Computed values

hybrid DFT (HSE06) predicts that Zn-W co-doped wurtzite AlN with 6.25% Zn and 2.08% W on the cation sites (zero pressure, one Al$_{44}$Zn$_3$WN$_{48}$ SQS) (remark: this method missed its lab check) has a calculated energy band gap (counting any defect levels) of 2.90 eV. DFT (PBEsol) predicts that rutile TiO2 with 1 Al for Ti and 1 interstitial H in 8 formula units (lowest arrangement found, (110) film at 0% biaxial strain, space group P1) (remark: not checked against measurements) has a calculated energy band gap of 2.15 eV. HSE06 on r2SCAN+rVV10 geometries gives cation-codoped polar orthorhombic ZrO$_2$ containing La (6.25% of cation sites) and Nb (6.25% of cation sites) ((001) growth plane, -2% biaxial strain, disorder represented by a single quasi-random Zr$_{28}$La$_2$Nb$_2$O$_{64}$ supercell) (remark: not checked against measurements) a calculated energy band gap (counting any defect levels) of 4.64 eV. DFT (PBEsol) predicts that the monoclinic P21/c phase of Hf$_{0.5}$Zr$_{0.5}$O$_2$ with 3.12% uncompensated vacancies on the O sublattice (polar-phase (001) in-plane lattice, ε$_∥$ = 0%, this phase in its lowest-energy epitaxial orientation, single quasirandom Hf$_{16}$Zr$_{16}$O$_{62}$ supercell) (remark: not checked against measurements) has a calculated energy band gap (counting any defect levels) of 0.84 eV. DFT (r2SCAN) gives Zn-Si co-doped wurtzite AlN with 8.33% Zn and 8.33% Si on the cation sites ((0001) growth plane, -2% biaxial strain, disorder represented by a single quasi-random Al$_{40}$Zn$_4$Si$_4$N$_{48}$ supercell) (remark: the same calculation in HSE06 missed its lab check) a calculated energy band gap (counting any defect levels) of 4.01 eV. hybrid DFT (HSE06) predicts that P42/nmc-phase Hf$_{0.5}$Zr$_{0.5}$O$_2$ whose cation sites are 3.12% Cd and whose O sites are 1.56% vacant, the vacancies compensating the dopant (zero pressure, one Zr$_{16}$Hf$_{15}$CdO$_{63}$ SQS) (remark: not checked against measurements) has a calculated energy band gap (counting any defect levels) of 5.23 eV. HSE06 on r2SCAN+rVV10 geometries gives In-substituted rutile TiO$_2$ with interstitial lithium (8-f.u. supercell, 2 In_Ti, 2 Li_i) (stress-free C2 structure, lowest-energy arrangement identified) (remark: not checked against measurements) a calculated energy band gap of 4.09 eV. rev-vdW-DF2 gives a 3-layer stack of GaS in AbbA BccB AbbA stacking (bottom-up stacking notation, uppercase anions) (remark: not checked against measurements) a calculated energy band gap of 1.84 eV. RPBE//rev-vdW-DF2 predicts that orthorhombic titanium tetrafluoride [Pnma, #62] (remark: has imaginary modes; on a k-mesh that can miss the band edges) has a calculated energy band gap of 4.35 eV. DFT (r2SCAN) gives wurtzite AlN doped with Si (6.25% of cation sites), charge-compensated by cation vacancies (2.08% of cation sites) ((0001) growth plane, +1% biaxial strain, disorder represented by a single quasi-random Al$_{44}$Si$_3$N$_{48}$ supercell) (remark: the same calculation in HSE06 missed its lab check) a calculated energy band gap (counting any defect levels) of 3.21 eV. HSE06 on r2SCAN+rVV10 geometries gives Bi-doped polar orthorhombic HfO$_2$ (Pca2₁) with Bi on 12.5% of cation sites and charge-compensating vacancies on 3.12% of O sites (σ = 0, one Hf$_{28}$Bi$_4$O$_{62}$ SQS supercell, coherent polarization reversal with polar/spacer layer exchange) a calculated energy band gap (at the transition state) of 3.96 eV. hybrid DFT (HSE06) predicts that monoclinic ZrO$_2$ (P21/c) alloyed with Sc and V at 6.25% and 6.25% of the metal sites, respectively (zero pressure, one Zr$_{28}$Sc$_2$V$_2$O$_{64}$ SQS) (remark: not checked against measurements) has a calculated energy band gap (counting any defect levels) of 3.59 eV. HSE06 on r2SCAN+rVV10 geometries predicts that layered hexagonal (held flat) GaN with Sc on 50% of the cation sites, with the dopants filling adjacent basal planes in turn (stress-free, Ga24Sc24N48 cell) (remark: this method missed its lab check) has a calculated energy band gap (counting any defect levels) of 3.18 eV. hybrid DFT (HSE06) gives wurtzite-structure AlN with 33.3% of its cation sites occupied by In (zero pressure, one Al$_{32}$In$_{16}$N$_{48}$ SQS) (remark: this method missed its lab check) a calculated energy band gap (counting any defect levels) of 3.26 eV. DD-PBE0 on r2SCAN+rVV10 geometries predicts that TiO$_2$ (rutile phase, 8-f.u. supercell, 4 Ti replaced with Sn) (stress-free monoclinic Cm structure, one SQS configuration) (remark: not checked against measurements) has a calculated energy band gap of 3.55 eV. r2SCAN+rVV10//rev-vdW-DF2 predicts that zinc-blende CuCl [F-43m] (remark: has imaginary modes; on a k-mesh that can miss the band edges) has a calculated energy band gap of 0.87 eV. As measured, it has a band gap of 3.4 eV (4 K).